First-principles data

1. Na₂CaSe₂ in Ibam, No. 72: PET-OMat-S+D3(BJ) (machine-learned potential) mean atomic volume 28.8 Å3/atom
2. Mn₂ZnO₄ in I4₁/a, No. 88: PBEsol (remark: not the ground state) mean atomic volume 10.6 Å3/atom; vs observed: Mn2ZnO4 (I41/amd): volume = 10.80 Å³/atom (diffraction)
3. Ta₂O₅ in I4/mmm, No. 139, P = 5 GPa: MACE-MPA-0 (machine-learned potential) mean atomic volume 18.3 Å3/atom; vs observed: Ta2O5 (Pmmm) at ambient pressure: volume = 12.73 Å³/atom (diffraction)
4. In₃NSb₂ in Immm, No. 71, P = 3 GPa: LDA mean atomic volume 21.2 Å3/atom
5. Ag2LiScCl6 in Fm-3m, at 4.5 GPa: MACE-MPA-0 (machine-learned potential) mean atomic volume 21.3 Å3/atom
6. Y2ScAlN4 in P4mm: r²SCAN mean atomic volume 12.6 Å3/atom
7. Sr₂SnGeF₈ in P4mm, No. 99: rVV10 mean atomic volume 15.4 Å3/atom
8. SnCdO2 in P4/nmm: PET-OMat-S+D3(BJ) (machine-learned potential) mean atomic volume 16.0 Å3/atom
9. InNa₃O₂ in Pmmm, No. 47: LDA mean atomic volume 16.3 Å3/atom
10. HfZrRe₂Si₂ in Amm2, No. 38, -1.5% [100] uniaxial strain: PBE mean atomic volume 15.9 Å3/atom
11. Mg₂CdZn₃O₆ in Pmmm, No. 47, biaxially strained by +1.6% in the (001) plane: PBEsol mean atomic volume 10.5 Å3/atom
12. γ-CuI: PW91 mean atomic volume 28.1 Å3/atom; vs observed: volume = 27.74 Å³/atom (diffraction)
13. BaRu2SnO6 in P4/mmm, at 8 GPa: PET-OMat-S (machine-learned potential) mean atomic volume 12.2 Å3/atom
14. YIrC2 in Amm2: PBE mean atomic volume 13.7 Å3/atom
15. CuGaI₄ in I4̄, No. 82: PBEsol mean atomic volume 35.5 Å3/atom; vs observed: volume = 35.91 Å³/atom (diffraction)
16. Ba3AsPO8 in R3m: r²SCAN mean atomic volume 15.3 Å3/atom